perovskite KMgF3 in No. 221 was studied in HSEsol (remark: without LO-TO splitting), where its highest-frequency Γ mode without LO–TO splitting equals 477 1/cm. In the lab, it shows a highest zone-centre phonon of 498 cm⁻¹ (cubic perovskite, highest of three infrared-active f1u modes, infrared absorption).
Within r²SCAN0, LaNiO2 in No. 123 is found to have a spin magnetic moment of Ni of 1.39 Bohr magnetons.
RbPb2Br5 in No. 140 (on the r2SCAN+rVV10 structure) was studied in HSE06 hybrid DFT, where its theoretical Eg (direct) equals 3.96 eV. Experiment gives it an optical gap of 3.36 eV (tetragonal (NH4)Pb2Br5 type, powder, 300 K, diffuse reflectance UV-Vis).
Within r²SCAN-L, K3Ta2AsSe11 in Cc is found to have an a-axis length of 15.074 Å, a unit-cell parameter b of 13.131 Å, a cell parameter along the c axis of 10.025 Å and a beta of 100.34 °.
columbite CaNb2O6 was studied in DFT (PBE), where its volume equals 13.0 Å3/atom. As measured, it has a volume of 12.41 Å³/atom (diffraction).
YAlO3 in No. 62 was studied in r²SCAN0, where its formation enthalpy equals -3.71 eV per atom. As measured, YAlO3 (Pnma) has a formation enthalpy of -1813.4 kJ/mol (perovskite, 298 K).
Ir2S3 in No. 60 was studied in B3LYP, where its theoretical Eg (direct) equals 2.17 eV.
Within an optimally tuned hybrid, DyVO4 in I41/amd (on the r2SCAN structure) (remark: 4f levels left out) is found to have a theoretical E_gap of 5.15 eV. In the lab, it shows a band gap of 3.65 eV (powder, diffuse reflectance).
Mn2SiO4 olivine was studied in DFT (PBE), where its longitudinal sound speed cl equals 6.39 km/s, its transverse sound velocity equals 3.08 km/s and its ΘD equals 447 K. As measured, it has a longitudinal speed of sound of 6.988 km/s (olivine, single crystal, 298 K, Hill average of single-crystal constants, resonance), a transverse speed of sound of 3.634 km/s (300 K, isotropic average, from elastic constants) and a Debye temperature of 535.2 K (olivine, single crystal, 298 K, from elastic constants, Hill average of single-crystal constants, resonance).
rock-salt CaTe in No. 225 was studied in DFT-LDA, where its theoretical E_gap equals 1.21 eV. Experiment gives it an optical gap of 4.1 eV.
Ag2GeS3 in No. 36 was studied in r2SCAN meta-GGA, where its a-axis length equals 11.814 Å, its unit-cell parameter b equals 7.040 Å and its cell parameter along the c axis equals 6.451 Å. In experiments on it, a = 11.788, b = 7.075, c = 6.343 Å (300 K, synchrotron powder XRD, on the paper's own axes).
LiMgVO4 in No. 63 was studied in r²SCAN0, where its formation enthalpy equals -2.77 eV per atom.
Within BEEF-vdW, CoP3 in No. 204 is found to have an a-axis length of 7.743 Å. Experimentally, it has a = 7.707 Å.
Within vdW-DF-cx, AgBiP2Se6 in No. 148 is found to have a formation enthalpy of -0.15 eV per atom.
B20 CoSi was studied in r²SCAN+rVV10, where its orientation-averaged shear modulus G equals 135 GPa, its polycrystalline Young's modulus E equals 344 GPa, its isotropic Poisson's ratio equals 0.272, its elastic modulus C11 equals 428 GPa, its elastic modulus C12 equals 163 GPa and its elastic modulus C13 equals 163 GPa. Experiment gives it a C11 of 345.3 GPa (single crystal, 300 K) and a C12 of 131.3 GPa (single crystal, 300 K).
Within HSE06+D3, GdCd4O(BO3)3 in No. 8 is found to have a theoretical E_gap of 3.79 eV.